cubic Hf3SiO8 in P-43m, no. 215 by r2SCAN → calculated min. direct gap 4.845 eV
monoclinic ScPO4 in P21/c, no. 14, at the lattice parameters of ScSbO4 by GW (G₀W₀@HSE06) → calculated min. direct gap 4.704 eV
PtCdF6 in R-3 by PBEsol → calculated min. direct gap 2.155 eV
scheelite YNbO4, +0.8% biaxial strain parallel to (001) by HSE06 → calculated min. direct gap 5.590 eV [expt.: YNbO4 (C2/c): optical gap = 4.4 eV (at an unstated temperature, from Tauc plots of transmittance, on a single crystal)]
orthorhombic InSbS3 in Cmc21, no. 36, +2.4% uniaxial deformation along [010], cell otherwise fixed by HSE06+D3(BJ) → calculated min. direct gap 1.764 eV, strain-induced change in total energy 1.969 meV/atom, σ (uniaxial, tension positive) 1.075 GPa
trigonal KSrRhF6 in P312, no. 149, +1% biaxial strain parallel to (11-20) by HSE06 → calculated min. direct gap 4.530 eV
rhombohedral In2Ga5Sb7 in R3m, no. 160 by HSE06 → calculated min. direct gap 0.269 eV
triclinic Au2Tl2I3Br5 in P1, no. 1, +3% (001) biaxial strain, out-of-plane dimension fixed by HSE06 → calculated min. direct gap 1.416 eV
hexagonal SrHOI in P63mc, no. 186 by HSE06 → calculated min. direct gap 4.636 eV
HfTi2S6 in P-31m, -1.5% biaxial strain in the (0001) plane, other dimensions held by rVV10 (remark: doubtful: the gap is so narrow that the bands may be crossed or inverted) → calculated min. direct gap 0.713 eV
monoclinic Pb2ZnO2Cl2 in C2/m, no. 12 by M06-SX → calculated min. direct gap 3.959 eV
orthorhombic Cu2SiS2Se in Imm2, no. 44 by rev-vdW-DF2 → calculated min. direct gap 0.363 eV
AlGa2PAs2 in I-4m2, +3% uniaxial strain along [100], other dimensions held by LDA → calculated min. direct gap 0.969 eV
tetragonal CsCdTlF4 in I4mm, no. 107 by evGW0@r2SCAN → calculated min. direct gap 7.247 eV
rhombohedral Al2GaAs3 in R3, no. 146 by HSE06 → calculated min. direct gap 1.888 eV
monoclinic AlGaV2O8 in Cm, no. 8 by DD-r2SCANH+SOC → calculated min. direct gap 4.431 eV
Ag2UO4 in I4/mmm by HISS+SOC → calculated min. direct gap 3.310 eV, Hill-averaged shear modulus GH 27.93 GPa, VRH-averaged elastic modulus E 76.74 GPa, C11 171.3 GPa, C12 71.54 GPa, C13 70.05 GPa
Sr4As2HBr in R-3m by rSCAN → calculated min. direct gap 1.893 eV
trigonal Mg3CdZn4Se8 in P3m1, no. 156, at the lattice parameters of Mg3CdZn4S8 by HSE06 → calculated min. direct gap 2.522 eV
rhombohedral BaMgS2O8 in R-3, no. 148 by DD-r2SCANH → calculated min. direct gap 10.63 eV
CdZn4S5 in R3m by HISS → calculated min. direct gap 3.272 eV, hole effective mass mh* harmonically averaged over directions 0.573 m0 [expt.: CdZn4S5 (alloy, F-43m): band gap = 3.25 eV (film, 190 nm, optical absorption)]
Cd6MgS7 in R3m by r2SCAN → calculated min. direct gap 1.703 eV
tetragonal Al2PBi in I-42d, no. 122 by DSH → calculated min. direct gap 1.448 eV
rhombohedral MoSTe in R3m, no. 160, +1% biaxial strain parallel to (0001) by HSE06+D3(BJ) → calculated min. direct gap 1.757 eV
Pb5ZnS5Te in Cm by HSE06 → calculated min. direct gap 1.598 eV, hole effective mass mh* harmonically averaged over directions 0.327 m0
tetragonal BaLaS2F in P4/nmm, no. 129 by vdW-DF-cx → calculated min. direct gap 0.353 eV
monoclinic Li2HgSnSeTe3 in Cm, no. 8, +2.4% axial strain in the [010] direction by LAK → calculated min. direct gap 0.904 eV
ZnCdGa4O8 in C2/m by HSE06 → calculated min. direct gap 2.725 eV
LaTeCl in Pnma by GW (G₀W₀@r2SCAN) → calculated min. direct gap 2.028 eV
BeHgZn2S4 in I-42m by GLLB-SC → calculated min. direct gap 3.040 eV
rhombohedral ScZn3GaSe6 in R3m, no. 160 by HSE06 → calculated min. direct gap 0.297 eV, hole effective mass mh* harmonically averaged over directions 0.267 m0
rhombohedral Na2TlInF6 in R3, no. 146, strained +4.5% in shear between [0001] and [11-20] by CAM-B3LYP → calculated min. direct gap 8.447 eV